Computed values

Task: estimate the RPBE result for the B19 TiAu martensite (110) surface (thickness t = 4.9 Å).
Answer: computed bandgap 0.00 eV

Q: What does DFT (PBE) give for the bcc Fe (111) surface (thickness t = 8.9 Å)?
A: The computed bandgap is 0.00 eV.
Experimentally, bulk Fe (Im-3m) has a band gap of 0 eV (a metal, no gap).

Q: What does HSEsol give for KAlTe2 in No. 140?
A: The computed bandgap is 2.37 eV.

Task: estimate the DFT (PBEsol) result for the In4AlP4Sb (010) surface in No. 8 (thickness t = 6.3 Å).
Answer: computed bandgap 0.58 eV

Q: What does HSE06@PBE give for a two-dimensional crystal of InGaSe2 in No. 186 (1-layer-thick film)?
A: The computed bandgap is 2.39 eV.

Task: estimate the r²SCANh result for Ba4Zr2SnPbO12 in No. 139.
Answer: computed bandgap 2.63 eV

Task: estimate the DFT (PBE) result for a thin (11-20)-oriented layer of Al4P2S3 (approximately 8 Å thick, indexed in the ordered unit cell, with O on the outermost S sites).
Answer: computed bandgap 0.00 eV

Q: What does DFT-LDA give for the hcp Cd (0001) surface (thickness t = 15.9 Å)?
A: The computed bandgap is 0.00 eV.
Experimentally, bulk Cd (P63/mmc) has a band gap of 0 eV (a metal, no gap).

Task: estimate the DFT (PBE) result for the FeNi3ZnAl3 (110) surface in No. 99 (thickness t = 4.1 Å).
Answer: computed bandgap 0.00 eV

Task: estimate the HSE06 hybrid DFT result for the InGa4As5 (100) surface in No. 44 (thickness t = 8.3 Å).
Answer: computed bandgap 1.71 eV
Experiment gives Ga0.8In0.2As (alloy, F-43m) a band gap of 1.13 eV (film, 300 K, direct; epitaxial single crystal on (100) GaAs, n = 1e17-1e18 cm-3, electroreflectance).

Task: estimate the HSEsol result for a sheet of Pt4Se3S3Te2.
Answer: computed bandgap 0.41 eV

Q: What does DFT-LDA give for a thin (010)-oriented layer of HfVO4 (film thickness ca. 13 Å, Miller indices {110} referred to the underlying tetragonal lattice)?
A: The computed bandgap is 0.00 eV.

Q: What does HSE06@PBE give for the Cd2ZnTe3 (010) surface in No. 44 (thickness t = 6.7 Å)?
A: The computed bandgap is 2.28 eV.

Q: What does DFT (PBE) give for Sc2TaNbO8 in No. 3?
A: The computed bandgap is 3.61 eV.

Q: What does DFT (PBE) give for the Pb2TeS (11-20) surface in No. 166 (thickness t = 8.7 Å)?
A: The computed bandgap is 1.11 eV.

Task: estimate the PBE0@PBE result for the (100) surface of Ga2AlNP2 in Imm2 (3.6 Å film).
Answer: computed bandgap 2.68 eV

Q: What does r²SCAN+rVV10 give for a sheet of BiSbS3 in R3m (3 layers)?
A: The computed bandgap is 0.66 eV.

Task: estimate the DFT (PBE) result for the (001) face of S phase (MgCuAl2) (thickness t = 7.0 Å).
Answer: computed bandgap 0.00 eV

Q: What does HSE06@PBE give for a sheet of alpha-MgCl2 in R-3m (3 layers)?
A: The computed bandgap is 7.18 eV.
Measurements on bulk MgCl2 (R-3m) find a band gap of 9.2 eV.

Task: estimate the DFT (PBEsol) result for a thin (111)-oriented layer of Al (thickness of about 9 Å, with substitution of the outermost Al by In).
Answer: computed bandgap 0.00 eV

Q: What does DFT (PBE) give for Ga2ScAl3B2N8 in No. 8?
A: The computed bandgap is 3.10 eV.

Task: estimate the HSE06 hybrid DFT result for cubic perovskite SrSnO3.
Answer: computed bandgap 2.54 eV
Experimentally, SrSnO3 (orthorhombic, Pnma) has an optical gap of 3.88 eV (powder, UV-Vis reflectance).

Q: What does HSE06 hybrid DFT give for MgZn2CdO4 in Pm?
A: The computed bandgap is 2.25 eV.

Q: What does RPBE give for AlInO3 in No. 161?
A: The computed bandgap is 2.40 eV.

Q: What does PW91 give for the InScNBi (11-20) surface in No. 156 (thickness t = 5.3 Å)?
A: The computed bandgap is 0.00 eV.

Task: estimate the DFT-LDA result for the Hg2Zn3S4Se (010) surface in No. 44 (thickness t = 4.0 Å).
Answer: computed bandgap 1.55 eV

Q: What does PBE0@PBE give for GaAl3As3Sb in No. 8?
A: The computed bandgap is 2.17 eV.

Task: estimate the HSE06 hybrid DFT result for the ZrTiO4 (001) surface in No. 13 (thickness t = 10.2 Å).
Answer: computed bandgap 3.88 eV
Experiment gives bulk ZrTiO4 (alloy, Pbcn) a band gap of 3.65 eV (diffuse reflectance at room temperature).

Task: estimate the DFT (PBE) result for LiPSe2 in No. 9.
Answer: computed bandgap 0.88 eV

Q: What does LDA+U give for the HfTiO4 (110) surface in No. 26 (thickness t = 7.1 Å)?
A: The computed bandgap is 3.79 eV.
Measurements on HfTiO4 (orthorhombic, Pbcn) find an optical gap of 3.42 eV (film, annealed, indirect allowed transition, XPS Hf:Ti 0.38:0.62, optical absorption).

Task: estimate the rev-vdW-DF2 result for the MnP-type PdSi (010) surface in No. 62 (thickness t = 3.5 Å).
Answer: computed bandgap 0.00 eV
When bulk PdSi (B31, Pnma) is measured, the band gap is 0 eV (a metal, no gap).

Task: estimate the DFT (PBEsol) result for Mo3S4SeTe in No. 8.
Answer: computed bandgap 0.79 eV